Calculated properties

PBEsol+DMFT at 600 K with a fixed double counting, paramagnetic gives LiCo2Ni5 (Fmm2) a paramagnet's gap by DMFT of 0.0 eV, a mass enhancement by DMFT of 2.20, an electronic heat capacity coefficient γ by DMFT, per formula unit of 146.8 mJ/(mol K²), a largest instantaneous local moment along one axis by DMFT of 1.66 μB and a paramagnet's largest lasting local moment along one axis by DMFT of 1.00 μB.

DFT-r2SCAN predicts that La5Si3 (P63/mcm, no. 193) has a volume of 30.2 Å³ per atom. Experiment gives La5Si3 (I4/mcm) a volume of 28.05 Å³/atom (diffraction).

DFT-r2SCAN gives Al6Ge5 (R-3c, no. 167) an energy of formation of 0.04 eV per atom.

DFT-r2SCAN predicts that Ca2MgB2O6 (C2/m, no. 12) has a volume of 10.3 Å³ per atom.

DFT-r2SCAN gives tetragonal HfSrO3 an energy of formation of -3.65 eV per atom. Measurements on HfSrO3 (monoclinic) find a formation enthalpy of -3.787 eV/atom.

DFT-r2SCAN predicts that Mn2YGeSi (I4mm, no. 107) has an energy of formation of -0.60 eV per atom.

DFT-r2SCAN gives Fe2NdGe2 (I4/mmm, no. 139) a shear modulus of 55 GPa and a Young's modulus of 140 GPa.

DFT-r2SCAN predicts that the La2SrO4(111) surface (Fd-3m, no. 227) has a surface energy of 1.04 J/m².

r2SCAN+rVV10 predicts that palmierite-type V2Sr3O8 has a shear modulus of 42 GPa and a Young's modulus of 110 GPa.

DFT-r2SCAN predicts that the (20-21) surface of YAlCO (P63mc) (remark: may be polar) has a surface energy of 1.72 J/m².

DFT-HSE06 predicts that MnCuO2 (C2/m, no. 12) has a computed band gap of 2.03 eV.

r2SCAN+rVV10 predicts that NiN4H10S2O8 (P-1, no. 2) has a volume of 8.3 Å³ per atom. When it is measured, the volume is 8.51 Å³/atom (293 K, diffraction).

DFT-r2SCAN gives Cr3CoMg2S8 (R-3m, no. 166) a bulk modulus of 91 GPa.

DFT-r2SCAN gives HfSr4O6 (R-3c, no. 167) an energy of formation of -3.22 eV per atom.

G₀W₀@r2SCAN predicts that Al5Y3O12 garnet has a least direct gap by G0W0 from r2SCAN of 7.42 eV and an excess of the least direct gap over the band gap by G0W0 from r2SCAN of 0.00 eV. In experiments on it, the band gap is 8.0 eV.

derived from diffusion Monte Carlo on cohesion (with LDA's fixed nodes) and from the RPA on formation and cohesion (on r2SCAN's orbitals) predicts that Sr3AlO4F (I4/mcm) has a shortfall of the RPA's cohesive energy of 0.21 eV per atom.

DFT-r2SCAN gives the BeAg2SiTe4(102) surface (I-4, no. 82) a surface energy of 0.37 J/m².

DFT-r2SCAN predicts that the BaLi2SiS4(110) surface (I-42m, no. 121) has a surface energy of 0.52 J/m².

a test of r2SCAN+rVV10's magnetic order (no splitting calculated) gives CuI2O6 (P21/m, no. 11) (remark: not an altermagnet) a mean altermagnetic splitting in HSE06 of 0.000 eV.

DFT-r2SCAN predicts that Zn3PdSc4 (P4/mmm, no. 123) has a net moment of 0.00 μB per atom.

DFT-r2SCAN predicts that CoMg2H5 (I4mm, no. 107) has an energy of formation of -0.29 eV per atom. Measurements on CoMg2H5 (P4/nmm) find a formation enthalpy of -215 kJ/mol, or -0.279 eV/atom.

DFT-r2SCAN predicts that AgTi2 (I4/mmm, no. 139) has a density of 6.59 g/cm³, an energy above competing phases of -7 meV/atom, a cohesive energy of 4.11 eV/atom and a states at Fermi level of 0.54 per eV per atom.

DFT-HSE06 gives chalcopyrite AlAgTe2 a computed least direct gap of 2.06 eV. Experiment gives AlAgTe2 (I-42d) a band gap of 2.27 eV (chalcopyrite, direct).

DFT-HSE06 predicts that SnZn2SiP4 (I-4, no. 82) has a net moment of 0.00 μB per atom.